DFT results

The point defect Hg(Al) (site 2 of 5) in Al5GaN5P (space group P3m1, no. 156) (sublattice concentration 1/15) was studied in PET-MAD-S 1.6 (machine-learned potential), where its energy of substitution equals 5.53 eV.
The point defect Sn(Sb) in zinc antimonite (space group P42/mbc, no. 135) (sublattice concentration 1/8) was studied in RPBE, where its largest single-site spin moment (m_max) equals 0.414 μB.
Within r2SCAN+D3(BJ), a slab model of the (110) surface of AlInCu (thickness ~9 Å, Tl replacing the outermost In atoms) (remark: doubtful) is found to have an average DOS within approximately ±0.2 eV of the Fermi level of 0.450 states/eV per atom.
Experiment gives Sn (Fd-3m) a volume of 34.19 Å³/atom (diffraction). Within PET-OMAD-S (machine-learned potential), α-tin (space group Fd-3m, no. 227) is found to have a cell volume per atom of 34.8 Å³/atom.
Na6SbBi (space group P-6m2) was studied in vdW-DF-cx, where its computed minimum direct band gap equals 0.146 eV.
Al2Sn6Si13Ge21 (space group P1, no. 1) (distant pair) was studied in DFT (r2SCAN), where its minimum distance between the two aluminum atoms equals 7.229 Å.
Within DFT-PBE, a (11-20) film of CsRbI2 (about 11 Å thick ({110} on the underlying cubic axes), with K for the outermost Rb) is found to have an average nearest-neighbor distance of 3.607 Å, a height difference Δz between the highest and lowest atoms of 8.067 Å and a separation between a replacement atom and the closest atom in the rest of the thin film of 3.464 Å.
Measurements on PdSe2 (Pbca) find a volume of 21.20 Å³/atom (diffraction). Within DFT-PBEsol, pyrite-type palladium diselenide is found to have a cell volume per atom of 19.4 Å³/atom.
Experimentally, TaS2 (hexagonal) has a formation enthalpy of -354 kJ/mol (298 K). Within PET-OMAD-S (machine-learned potential), tantalum disulfide (space group R-3m, no. 166) (remark: doubtful: it includes the strain energy of another functional's geometry) is found to have a formation energy from the elements of -1.10 eV/atom.
The point defect V(Al)^{0} (site 1 of 3) in GaAl3Be2O8 (space group Pm, no. 6) (periodic cell with 42 atoms) was studied in PW91, where its net spin magnetization integrated over the cell equals 3 μB and its largest single-site spin moment (m_max) equals 1.018 μB.
Within HSE06@PBE, the point defect Br(Cl)^{0} in Li6O2ClBr (space group P4/mmm, no. 123) (periodic cell with 40 atoms) is found to have a computed widest gap in the density of states around EF of 6.089 eV and a computed HOMO-LUMO energy gap ΔEHL of 6.089 eV.
a (010)-oriented Cd3SeTe2 surface (space group Imm2, no. 44) (13.5 Å slab) was studied in HSE06@PBE, where its computed band gap equals 1.74 eV.